DFT results

According to HSEsol, LaCu2Sn3 (P6/mmm) (at the lattice parameters of LaCu2Ga3) has a computed bandgap of 0.0 eV.

At the hybrid DFT (HSE06) level, SrAlGaGe2 (I-4m2) shows a computed bandgap of 0.0 eV.

According to DSH, K2AsOF5 (I4mm) has a computed bandgap of 9.5 eV.

According to DD-r2SCANH, In4AlP5 (I-4) has a computed bandgap of 2.1 eV. In the lab, Al0.2In0.8P (P63mc) shows a band gap of 1.8 eV (nanostructure, 300 K, broad cathodoluminescence peak assigned to the shell).

At the hybrid DFT (HSE06) level, TaFeIr2 (I-4m2) (at the lattice parameters of CrFeIr2) shows a computed bandgap of 0.0 eV.

According to hybrid DFT (HSE06), K2TiH6 (P-62m) has a computed bandgap of 4.1 eV.

At the DFT (LDA) level, YCoGe (P4/nmm) shows a computed bandgap of 0.0 eV. When YCoGe (Pnma) is measured, the band gap is 0 eV (a metal, no gap).

According to RS-DDH+SOC, K2TiWN4 (I-4) has a computed bandgap of 3.1 eV.

At the DFT (r2SCAN) level, Fe2Al3Ga (C2) (under biaxial strain of -1% in the (001) plane) shows a computed bandgap of 0.3 eV.

At the HSE12s level, L12 Ni3Ge shows a computed bandgap of 0.0 eV.

At the B1WC level, Ba2MgF6 (I4/mmm) (under biaxial strain of -0.75% in the (001) plane) shows a computed bandgap of 8.6 eV.

At the PBEsol+SOC level, CeAgO (P4/nmm) shows a computed bandgap of 0.0 eV.

According to hybrid DFT (HSE06), Mg3N2 (P63/mmc) (-2.25% biaxial strain in the (0001) plane, other dimensions held) has a computed bandgap of 2.7 eV. In experiments on unstrained Mg3N2 (Ia-3), the band gap is 2.8 eV.

At the AK13 level, Be4Mg3Se2Te5 (R3m) shows a computed bandgap of 2.8 eV.

At the rev-vdW-DF2 level, In3Al2Sb5 (I-4m2) (remark: doubtful: the gap is so narrow that the bands may be crossed or inverted) shows a computed bandgap of 0.1 eV.

According to DFT (LDA), FeS (P4/nmm) (-2% uniaxial strain parallel to [100]) has a computed bandgap of 0.0 eV. When unstrained FeS (phase not stated) is measured, the band gap is 0.1 eV.